{"formula": "Hf3S5Se", "case": "2D slab, in-plane ε_xx = ε_yy = +1.5%", "xc": "RPBE", "hole mass (harmonic mean over directions) [m_e]": 0.275, "energy relative to the unstrained cell [meV/atom]": 4.013, "mean in-plane stress, positive in tension [N/m]": 1.266}
{"formula": "titanium orthosilicate", "sg": "Cmmm", "xc": "TPSS", "mean electron mass [electron masses]": 0.84}
{"formula": "h-yttrium orthoferrite", "sg": "P63/mmc", "case": "biaxially strained by +4.5% in the (0001) plane", "xc": "r2SCAN", "remark": "not the ground state", "strain normal to the (0001) plane [%]": -5.458}
{"formula": "CuAu-ordered In0.5Ga0.5P", "sg": "P-4m2", "xc": "PBE", "elastic constant C33 [GPa]": 104.3, "elastic constant C44 [GPa]": 49.96}
{"formula": "TiWSi4", "sg": "Amm2", "case": "biaxially strained by -2.4% in the (001) plane", "xc": "r2SCAN", "calculated band gap [eV]": 0.00}
{"formula": "PtAgCu3", "sg": "R3m", "xc": "EAM (force field)", "bulk modulus [GPa]": 125}
{"formula": "PtP2SnSe6", "sg": "C2", "case": "+1% uniaxial strain along [001]", "xc": "rev-vdW-DF2", "lattice constant a [Å]": 6.638, "lattice constant b [Å]": 11.56, "lattice constant c [Å]": 7.109, "density [g/cm³]": 5.354, "mean distance to the nearest neighbour [Å]": 2.306, "shortest distance from Sn to its first shell of neighbours [Å]": 2.858}
{"formula": "BaO", "sg": "P4/nmm", "xc": "LDA", "volume [Å³ per atom]": 19.1}
{"formula": "Ag2CuSn", "sg": "Pmn21", "xc": "PBE", "volume [Å³ per atom]": 18.1}
{"formula": "NbRu2Al", "sg": "P4/mmm", "xc": "PET-OMAD-S (machine-learned potential)", "energy of formation [eV per atom]": -0.57}
{"formula": "manganese(II) iodide", "sg": "C2/m", "xc": "r2SCAN+rVV10", "bulk modulus [GPa]": 20}
{"formula": "Al2InGaO6", "sg": "R3", "xc": "HSE06@PBE", "calculated band gap [eV]": 4.48}
{"formula": "In7PAs6", "sg": "R3", "xc": "PBEsol", "energy of formation [eV per atom]": -0.20}
{"formula": "Pb2ZnCl6", "sg": "I4/mmm", "xc": "HSE06@PBE", "calculated band gap [eV]": 3.29}
{"formula": "SrAl2SnO6", "sg": "R32", "xc": "HSE06@PBE", "calculated band gap [eV]": 2.21}
{"formula": "ordered Sn0.5Ge0.25Si0.25", "sg": "P-4m2", "xc": "PBEsol", "shear modulus (Hill average) [GPa]": 34.19, "Young's modulus (Hill average) [GPa]": 85.36, "elastic constant C11 [GPa]": 107.2, "elastic constant C12 [GPa]": 22.99, "elastic constant C13 [GPa]": 39.97, "elastic constant C33 [GPa]": 88.72}
{"formula": "Sr2AlNbO6", "sg": "P4/mmm", "case": "-0.8% biaxial strain in the (001) plane", "xc": "optB88-vdW", "energy relative to the unstrained cell [meV/atom]": 1.881, "mean in-plane stress, positive in tension [GPa]": -3.105}
{"formula": "calcium titanate", "sg": "R-3", "xc": "PBE", "remark": "without LO-TO splitting", "top optical phonon [cm⁻¹]": 674}
{"formula": "Al3NAs2", "sg": "I-4m2", "xc": "PBE", "calculated band gap [eV]": 0.17}
{"formula": "wurtzite ZnS", "sg": "P63mc", "case": "+2.25% uniaxial strain along [0001]", "xc": "PBEsol", "remark": "without LO-TO splitting", "top optical phonon [cm⁻¹]": 325, "experiment": "unstrained ZnS (F-43m): highest zone-centre phonon = 277 cm⁻¹ (Raman scattering at room temperature)"}
{"formula": "NiCu3Al4", "sg": "Pmmm", "case": "+3.6% uniaxial strain along [100], other dimensions held", "xc": "PW91", "remark": "doubtful: the k-mesh, or the interpolation on it, may be too coarse", "density of states within about 0.2 eV of the Fermi level [states/eV per atom]": 0.233}
{"formula": "CrNiF4", "sg": "Cmmm", "xc": "PBEsol", "remark": "not the ground state", "density [g/cm³]": 4.511, "mean distance to the nearest neighbour [Å]": 1.971, "lattice constant a [Å]": 6.452, "lattice constant b [Å]": 6.475, "lattice constant c [Å]": 3.290, "mean distance from the Cr site to its 6 nearest neighbours [Å]": 2.011}
{"formula": "CsLiSO", "sg": "P3m1", "xc": "AM05", "volume [Å³ per atom]": 25.6}
{"formula": "zirconium diselenide", "case": "2D slab, -1.2% uniaxial strain along the shortest lattice vector", "xc": "PBEsol", "electron affinity [eV]": 5.23}
{"formula": "Y6ScGaN8", "sg": "C2/m", "case": "+1% uniaxial strain along [001]", "xc": "PBE", "volume [Å³ per atom]": 13.8}
{"formula": "Li2ZrMoO4", "sg": "P-6m2", "case": "-1.5% biaxial strain in the (0001) plane", "xc": "MACE-MPA-0 (machine-learned potential)", "energy relative to the unstrained cell [meV/atom]": 4.984, "mean in-plane stress, positive in tension [GPa]": -4.987}
{"formula": "AgCu2Sn", "sg": "F-43m", "xc": "PBEsol", "volume [Å³ per atom]": 15.5}
{"formula": "ordered Hg0.25Zn0.75S", "sg": "P3m1", "case": "biaxially strained by -2% in the (10-10) plane", "xc": "Stillinger-Weber (force field)", "energy relative to the unstrained cell [meV/atom]": 6.483, "mean in-plane stress, positive in tension [GPa]": -2.539}
{"formula": "TaWO4", "case": "sheet", "xc": "RPBE", "remark": "doubtful", "density of states within about 0.2 eV of the Fermi level [states/eV per atom]": 0.282}
{"formula": "lanthanum scandate", "sg": "P3m1", "xc": "rSCAN", "energy of formation [eV per atom]": -3.66}
{"formula": "CsCl-type ruthenium aluminide", "case": "6 GPa", "xc": "r2SCAN", "remark": "without LO-TO splitting", "top optical phonon [cm⁻¹]": 341}
{"formula": "HgBa2CdO4", "sg": "P4/mmm", "xc": "PBEsol", "density of states within about 0.2 eV of the Fermi level [states/eV per atom]": 0.154}